Computed values

formula & space group & system & functional & remark & result & experiment \\
\hline
Mg₃GeTe₄ & I4̄2m, No. 121 & - & SevenNet-0 (machine-learned potential) & without LO-TO splitting & ω_max(Γ) 258 cm-1 & - \\
CdMg₂O₃ (cadmium magnesium oxide) & P3̄m1, No. 164 & - & DFT (LDA) & - & E_form -2.41 eV atom⁻¹ & - \\
Hf₂Ti₃VN₆ (hafnium titanium vanadium nitride) & P3̄m1, No. 164 & - & r2SCAN+rVV10 & - & E_form -1.84 eV atom⁻¹ & - \\
Li₂MgCdBiSb & Pmm2, No. 25 & +1.8% [001]/[100] shear strain & DFT (PBEsol) & - & E_strained − E_unstrained 0.665 meV/atom; shear component of the stress tensor 0.474 GPa & - \\
intermetallic LaPtAu₂ & I4/mmm, No. 139 & - & vdW-DF-C09 & - & frequency of the lowest Γ-point optical mode (negative values denote imaginary frequencies) 73.58 cm-1 & - \\
BaVF₆ (barium vanadium fluoride) & R3̄m, No. 166 & - & TASK & - & total magnetic moment per atom 0.12 μB/atom & - \\
intermetallic BaMg₄Ga₂Al & P4/mmm, No. 123 & - & DFT (PBEsol) & - & theoretical band gap 0.00 eV & - \\
low quartz (SiO₂) & - & +4.5% [11̄00]/[0001] shear strain & rigid-ion Morse (force field) & - & E_strained − E_unstrained 4.125 meV/atom; shear component of the stress tensor 2.352 GPa & - \\
SbAlF6 & R-3 & - & PET-OMat-S (machine-learned potential) & - & polycrystalline shear modulus in the Voigt-Reuss-Hill approximation 23.07 GPa; Hill Young's modulus E_H 48.79 GPa; single-crystal elastic constant C11 46.36 GPa; single-crystal elastic constant C12 -13.51 GPa; single-crystal elastic constant C13 15.32 GPa; single-crystal elastic constant C33 56.02 GPa & - \\
K2SrTa2O7 & I4/mmm & at 9 GPa & DSH & - & theoretical band gap 5.12 eV & K2SrTa2O7 (I4/mmm): optical gap = 3.8 eV (roughly, at an unstated temperature, by diffuse reflectance, on a powder) \\
BaNaN (barium sodium nitride) & I4mm, No. 107 & - & DFT (PBEsol) & without LO-TO splitting & ω_max(Γ) 331 cm-1 & - \\
ScAlF6 & Fm-3m & - & TM & - & E_form -3.82 eV atom⁻¹ & - \\
intermetallic Zr₅Cr & P4/mmm, No. 123 & - & DFT (PBEsol) & - & polycrystalline shear wave velocity 2.142 km s⁻¹; Debye temperature (elastic) 263.5 K & - \\
BaAl₂SnO₆ (barium aluminum tin oxide) & R3̄, No. 148 & - & DFT (PBEsol) & - & static dielectric constant κ 10.4 & - \\
Sr₂ZnO₃ (strontium zinc oxide) & Immm, No. 71 & - & DFT (LDA) & - & theoretical band gap 0.91 eV & - \\
MgSnPAs & I2₁2₁2₁, No. 24 & - & rMS-RPBEl & - & hole eff. mass (directional harmonic avg.) 0.263 m_0 & - \\
WNbZrSnS₈ & P1̄, No. 2 & - & r2SCAN+D3(BJ) & - & theoretical band gap 0.00 eV & - \\
Zr₆In₂N (zirconium indium nitride) & Fm3̄m, No. 225 & - & DFT (PBEsol) & doubtful & EPC constant λ 2.819; electronic mean free path at T = 300 K 1.702 nm & - \\
2H-TaSe₂ & P6₃/mmc, No. 194 & +1.12% [11̄00]/[0001] shear strain & rev-vdW-DF2 & without LO-TO splitting & ω_max(Γ) 259 cm-1 & - \\
Pd₂Ge (palladium germanide) & P4/nmm, No. 129 & - & DFT (r2SCAN) & - & a-axis length 3.804 Å; lattice constant c 6.415 Å; calculated density 10.21 g/cm³; mean NN distance 2.445 Å; average distance between Ge and its 9 nearest neighbours 2.623 Å & Pd2Ge (Fe2P type, P-62m): density = 10.69 g/cm³ (X-ray density) \\
rhombohedral Bi₂Te₃ & R3̄m, No. 166 & uniaxial [11̄00] strain of -1.2% & r2SCAN+D3(BJ) & - & volume 34.8 Å³ per atom & unstrained Bi2Te3 (R-3m): volume = 33.87 Å³/atom (diffraction) \\
CsBiTe₂ (cesium bismuth telluride) & R3̄m, No. 166 & - & TASK & doubtful & hole eff. mass (directional harmonic avg.) 0.725 m_0 & - \\
KNaPH & P3m1 & - & rMGGAC & - & theoretical E_g^dir 2.267 eV & - \\
K4CdBi2 & R-3m & - & DFT (r2SCAN) & - & E_form -0.49 eV atom⁻¹ & - \\